Calculated properties

KSrPd2H4 (P4/mmm); r2SCAN; volume: 14.0 Å³ per atom
ReZn (P-6m2); r2SCAN; volume: 14.4 Å³ per atom
MgHfH4 (R-3m); PBEsol; volume: 8.5 Å³ per atom
AuTeSe (P2/c); r²SCAN+rVV10; volume: 24.8 Å³ per atom
ThPd5 (P6/mmm); r2SCAN; volume: 18.1 Å³ per atom
Zr4RuOs3 (I4/mmm); r2SCAN; volume: 17.5 Å³ per atom
W9Al2Si (P-3c1); r2SCAN; volume: 15.2 Å³ per atom
PdPtP4 (P21/c); r2SCAN; volume: 15.7 Å³ per atom
LiCu2TaTe4 (P-42m); r2SCAN; volume: 29.2 Å³ per atom
CsNa4Bi4 (P4/mmm); r²SCAN+rVV10; volume: 32.9 Å³ per atom
ThTe3 (Cmcm); r²SCAN+rVV10; volume: 31.9 Å³ per atom
AlCl3 (P63/mmc); r²SCAN+rVV10; volume: 26.9 Å³ per atom [experiment: AlCl3 (C2/m): volume = 22.09 Å³/atom (diffraction)]
α-ZrNCl (Pmmn); HSE06+D3; volume: 18.9 Å³ per atom [experiment: ZrNCl (R-3m): volume = 17.29 Å³/atom (diffraction)]
ScNb3WSe8 (P63/mmc); r2SCAN; volume: 21.6 Å³ per atom
SeO2 (Pbcm); r²SCAN+rVV10; volume: 13.9 Å³ per atom [experiment: SeO2 (P42/mbc): volume = 14.75 Å³/atom (286 K, diffraction)]
Sm2ONBr (P3m1); r2SCAN; volume: 20.0 Å³ per atom
Th2PtGe2 (P63/mmc); r2SCAN; volume: 24.6 Å³ per atom
NaBiF6 (R-3); r2SCAN; volume: 15.6 Å³ per atom [experiment: volume = 16.36 Å³/atom (diffraction)]
CsCl-type TaRu; r2SCAN; volume: 15.8 Å³ per atom [experiment: volume = 16.19 Å³/atom (diffraction)]
LiCo2Ge (Fm-3m); r2SCAN; volume: 10.6 Å³ per atom [experiment: volume = 11.41 Å³/atom (diffraction)]
BaMgBiH (P3m1); r2SCAN; volume: 26.9 Å³ per atom
Ge2SeI2 (R-3m); r²SCAN+D4; volume: 30.0 Å³ per atom
Rb2PtC2 (P-3m1); r2SCAN; volume: 26.3 Å³ per atom [experiment: volume = 26.08 Å³/atom (diffraction)]
LiScIn2Cl6 (Fm-3m); r²SCAN+rVV10; volume: 24.4 Å³ per atom